DFT results

| Compound | Symmetry | System | measured | Functional | Result |
|---|---|---|---|---|---|
| rock salt ZrN | - | - | volume = 11.99 Å³/atom (diffraction) | DFT (PBEsol) | volume 11.9 Å³ per atom |
| full-Heusler FeCo₂In | - | under biaxial strain of +3% in the (001) plane, other dimensions fixed | - | DFT (PBE) | magnetic moment 1.33 μB per atom |
| LiInO₂ | I4₁/amd | +1.2% equibiaxial strain in (001) | unstrained LiInO2 (tetragonal, α-LiFeO2 type, I41/amd): a = 4.316, c = 9.347 Å (X-ray diffraction) | DFT (PBEsol) | lattice constant a 4.391 Å; lattice constant c 9.106 Å; density 5.816 g/cm³; mean distance to the nearest neighbour 2.171 Å; shortest distance from O to its first shell of neighbours 2.162 Å; longest distance from O to its first shell of neighbours 2.199 Å |
| Cd2SSe | P3m1 | +1.5% uniaxial strain along [11-20], other dimensions held | - | Stillinger-Weber (force field) | energy relative to the unstrained cell 1.924 meV/atom; uniaxial stress, positive in tension 1.554 GPa |